DFT results

Measurements on unstrained GaN (F-43m) find a highest zone-centre phonon of 552 cm⁻¹. With PBE, we obtain for cubic GaN (+1.5% [001] uniaxial strain) (remark: without LO-TO splitting) a highest-frequency Γ mode without LO–TO splitting of 512 cm^-1. With Stillinger-Weber (force field), we obtain for trigonal ordered Cd0.5Hg0.5S0.5Se0.5 (P3m1) ((0001) in-plane biaxial strain of -2%) (remark: without LO-TO splitting) a highest-frequency Γ mode without LO–TO splitting of 351 cm^-1. Calculations on tetragonal PbMgSSe (P4/mmm) with PET-OMat-S (machine-learned potential) (remark: without LO-TO splitting) yield a highest-frequency Γ mode without LO–TO splitting of 147 cm^-1. When GeO2 (P3221) is measured, the highest zone-centre phonon is 960 cm⁻¹ (Raman). Calculations on alpha-quartz GeO2 (P3221) with PBEsol (remark: without LO-TO splitting) yield a highest-frequency Γ mode without LO–TO splitting of 903 cm^-1.